Computed values

With r2SCAN+rVV10, we obtain for Tl2CuCrSe4 (space group C2/c) a copper site moment of -0.11 μ_B and a chromium site moment of 1.58 μ_B. With DFT (r2SCAN), we obtain for Ag2ScF6 (space group Pnnm) a silver site moment of 0.33 μ_B. With r2SCAN+U+rVV10, we obtain for CsSrMnBr5 (space group C2/c) a manganese site moment of 4.44 μ_B. Calculations on Ce2Rh3Be (space group R-3m) with DFT (r2SCAN) yield a cerium site moment of 0.54 μ_B and a rhodium site moment of -0.05 μ_B. Calculations on KCaMnBr6 (space group P-31c) with r2SCAN+U+rVV10 yield a manganese site moment of 4.17 μ_B and a bromine site moment of -0.05 μ_B. With DFT (r2SCAN), we obtain for Li2CeYSe4 (space group P2/m) a cerium site moment of 1.01 μ_B. Calculations on V3Fe2Pt3 (space group Immm) with DFT (r2SCAN) yield an iron site moment of 2.95 μ_B. With DFT (r2SCAN), we obtain for Rb2KAcF8 (space group I-4m2) a fluorine site moment of 0.26 μ_B. Calculations on YCoBr (space group P-3m1) with r2SCAN+rVV10 yield an yttrium site moment of -0.14 μ_B and a cobalt site moment of 1.60 μ_B. Calculations on RbBaFe2Cl8 (space group C2/m) with r2SCAN+U+rVV10 yield an iron site moment of 3.72 μ_B. With DFT (r2SCAN), we obtain for LaFeNi3Cu (space group P-6m2) a lanthanum site moment of -0.11 μ_B, an iron site moment of 2.94 μ_B and a nickel site moment of 0.46 μ_B. Calculations on Ti2AgAl3 (space group R-3m) with DFT (r2SCAN) yield a titanium site moment of 0.77 μ_B. With DFT (r2SCAN), we obtain for Sc6GaBi2 (space group P-62m) a gallium site moment of -0.10 μ_B and a bismuth site moment of -0.03 μ_B. Calculations on VSiF6 (space group R-3) with r2SCAN+U yield a vanadium site moment of 2.31 μ_B. Calculations on MnPd14Sn (space group P4/mmm) with DFT (r2SCAN) yield a manganese site moment of 4.24 μ_B. With DFT (r2SCAN), we obtain for FeIr3Ga2 (space group P4/mmm) an iron site moment of 3.39 μ_B. With r2SCAN+rVV10, we obtain for Cs2Np2ZrSe6 (space group C2/m) a neptunium site moment of 3.67 μ_B and a zirconium site moment of 0.10 μ_B. With r2SCAN+rVV10, we obtain for C11H8Cl2CuN2O (space group P-1) a copper site moment of 0.60 μ_B. With DFT (r2SCAN), we obtain for Y5Cu2Ga (space group I4/mcm) a gallium site moment of 0.04 μ_B. Calculations on RbEuSb (space group P4/nmm) with r2SCAN+rVV10 yield a europium site moment of 6.91 μ_B and an antimony site moment of -0.07 μ_B. With DFT (r2SCAN), we obtain for CrRh2Ir5 (space group I4/mmm) a chromium site moment of 2.29 μ_B and a rhodium site moment of -0.21 μ_B. With DFT (r2SCAN), we obtain for Mn2HfS4 (space group P4122) a hafnium site moment of -0.03 μ_B. When CrI3 (R-3) is measured, the ordered moment is 3 μB (for Cr, 4 K, neutron powder diffraction). With r2SCAN+U+rVV10, we obtain for high-temperature monoclinic chromic iodide a chromium site moment of 3.18 μ_B. With DFT (r2SCAN), we obtain for TaFe2Ru (space group F-43m) a tantalum site moment of -0.29 μ_B and a ruthenium site moment of 0.57 μ_B. Calculations on Ag3MnI2F6 (space group C2/m) with r2SCAN+U yield a manganese site moment of 2.53 μ_B and an iodine site moment of -0.06 μ_B. With DFT (r2SCAN), we obtain for Sr8In2P (space group C2/m) an indium site moment of 0.07 μ_B and a phosphorus site moment of 0.03 μ_B. With DFT (r2SCAN), we obtain for Ba2RhRuO6 (space group C2/m) a rhodium site moment of -0.07 μ_B. Calculations on LaCoNiGe2 (space group I-4m2) with DFT (r2SCAN) yield a cobalt site moment of 1.40 μ_B and a nickel site moment of 0.30 μ_B. Calculations on Ce2TcNi3Si4 (space group P-4m2) with DFT (r2SCAN) yield a cerium site moment of 0.64 μ_B and a technetium site moment of 0.08 μ_B. With r2SCAN+rVV10, we obtain for K3Ce3GeSe8 (space group R-3m) a cerium site moment of 0.42 μ_B. Calculations on Ni2PtNpO8 (space group Cmmm) with r2SCAN+U yield a nickel site moment of 1.56 μ_B, a platinum site moment of 0.12 μ_B and a neptunium site moment of 1.07 μ_B. With r2SCAN+U+rVV10, we obtain for RbBaCrCl6 (space group P-31c) a chromium site moment of 2.75 μ_B.